Benchmark for MnAs (Pnma)

Volume
- calculated, PBE: 14.26 Å³/atom
- experiment: 16.73 Å³/atom (diffraction)